Simulation summary

## Ge1 Mg1 Sb2 [#160], in the MgSnSb₂ lattice
DFT-PBEsol results
theoretical band gap: 0.00 eV

## In3Al2P5 [R3m], +2.4% uniaxial strain along [0001]
DFT-PBEsol results
theoretical band gap: 0.97 eV
experimental value: In3Al2P5 (alloy, P63mc): band gap 2.23 eV (nanostructure, 300 K, photoluminescence)

## Cl2 Cu2 Se1 [#47]
rev-vdW-DF2 results
theoretical band gap: 0.00 eV

## Hf1 Se8 Sn3, 2D slab
DFT (LDA) results
theoretical band gap: 0.00 eV